DFT results

We ran revTPSS on Pb2SnTiO6 in P4/mmm and found that its V/N is 12.9 Å3/atom.
When CdSn₅O₆ in Cm, no. 8 is calculated with MACE-MPA-0+D3(BJ) (machine-learned potential), the V/N is 18.0 Å3/atom.
We ran EAM (force field) on Fe4CoPt2Ni in R3m and found that its V/N is 11.7 Å3/atom.
When Sb3As5O12 in P1 is calculated with DFT-LDA, the V/N is 14.9 Å3/atom.
We ran MACE-MPA-0 (machine-learned potential) on LaLuSe₃ in C2/m, no. 12 (remark: doubtful: it relaxed to a cell whose proportions differ from the given one's by over 8%) and found that its V/N is 29.7 Å3/atom.
We ran PET-OMat-S (machine-learned potential) on wurtzite boron phosphide (+1% biaxial strain in the (0001) plane) and found that its V/N is 12.0 Å3/atom. In experiments on unstrained BP (F-43m), the volume is 11.68 Å³/atom (diffraction).
When ordered InSe₀.₅S₀.₅ in R3m, no. 160 (+0.75% biaxial strain in the (0001) plane) is calculated with PBE+D3(BJ), the V/N is 28.0 Å3/atom.
When ordered Ga₀.₇₅Al₀.₂₅Sb in P3m1, no. 156 is calculated with r²SCAN, the V/N is 29.1 Å3/atom.
We ran PBEsol+D3(BJ) on ordered In₀.₅Ga₀.₅Se₀.₅Te₀.₅ in R3m, no. 160 (+1.5% biaxial strain in the (0001) plane) and found that its V/N is 27.9 Å3/atom.
When Ge₅Si₉ in R3m, no. 160 (+1.5% biaxial strain in the (10-10) plane) is calculated with Tersoff (force field), the V/N is 21.4 Å3/atom.
We ran DFT-LDA on BaCu3O4 in Cmmm (+1% biaxial strain in the (001) plane) and found that its V/N is 14.3 Å3/atom. Measurements on unstrained BaCu3O4 (Cmmm) find a volume of 14.97 Å³/atom (diffraction).
When CeOS in F-43m is calculated with DFT-LDA, the V/N is 17.8 Å3/atom.
When ordered TlGaSe₀.₅Te₁.₅ in Fmm2, no. 42 (+1% biaxial strain in the (100) plane) is calculated with GGA-PBEsol, the V/N is 28.8 Å3/atom.
We ran MACE-MPA-0 (machine-learned potential) on Nb5MoN6 in P-6m2 (-1.6% biaxial strain in the (0001) plane) and found that its V/N is 10.5 Å3/atom.
When ordered Ba₀.₅Sr₀.₅ZrO₃ in P4/mmm, no. 123 (+3% biaxial strain in the (001) plane) is calculated with PET-MAD-S 1.6 (machine-learned potential), the V/N is 15.2 Å3/atom.
When Nb in Im-3m is calculated with DFT-LDA, the V/N is 17.0 Å3/atom. In the lab, it shows a volume of 17.98 Å³/atom (diffraction).
When ordered Ge₀.₇₅Si₀.₂₅ in P3m1, no. 156 is calculated with GFN1-xTB (tight binding), the V/N is 23.6 Å3/atom.
We ran MACE-MPA-0 (machine-learned potential) on Na2Pt in P63/mmc (+1% biaxial strain in the (10-10) plane) and found that its V/N is 21.7 Å3/atom.
When GeBi₂Sb₂Te₇ in P3m1, no. 156 is calculated with rev-vdW-DF2, the V/N is 32.5 Å3/atom.
We ran PET-OMat-S (machine-learned potential) on EuZnSiSe₄ in Ama2, no. 40 (+1% biaxial strain in the (010) plane) and found that its V/N is 27.0 Å3/atom.
We ran CHGNet 0.3.0 (machine-learned potential) on PtIr in R-3m, no. 166 and found that its V/N is 15.1 Å3/atom.
When RbLiSr2Cl6 in P4/mmm (at 3 GPa) is calculated with PET-MAD-S 1.6 (machine-learned potential), the V/N is 32.2 Å3/atom.
When ZnBi₂O₆ in Pmn2₁, no. 31 (+1.2% uniaxial strain along [010]) is calculated with GGA-PBE, the V/N is 14.1 Å3/atom.
We ran PET-OMat-S (machine-learned potential) on ErHfC₄ in Pmmm, no. 47 and found that its V/N is 10.3 Å3/atom.
We ran GGA-PBE on ordered Ba₁.₅Sr₀.₅OI₂ in Cm, no. 8 (-3.6% uniaxial strain along [010]) and found that its V/N is 36.5 Å3/atom.
When MnFe in P4/mmm is calculated with MEAM (force field), the V/N is 12.1 Å3/atom.
When Sn₂Si₄C₅Ge in P3m1, no. 156 (+3% biaxial strain in the (0001) plane) is calculated with PET-OMat-S (machine-learned potential), the V/N is 14.6 Å3/atom.
We ran MACE-MPA-0 (machine-learned potential) on CsCl-type YRh and found that its V/N is 20.3 Å3/atom. As measured, YRh (Pm-3m) has a volume of 19.77 Å³/atom (diffraction).
When TiF (titanium monofluoride) in P4₂/mmc, no. 131 (at 10 GPa) is calculated with DFT-LDA, the V/N is 12.0 Å3/atom.
We ran MACE-MPA-0+D3(BJ) (machine-learned potential) on ordered Sn₀.₈Ge₀.₂Se₂ in P-3m1, no. 164 and found that its V/N is 24.9 Å3/atom.
When GdMn₄Al₈ in I4/mmm, no. 139 is calculated with PBE+U, the V/N is 15.2 Å3/atom.
When InGaS2 in P-6m2 (-3% uniaxial strain along [0001]) is calculated with PBE+D3(BJ), the V/N is 23.3 Å3/atom.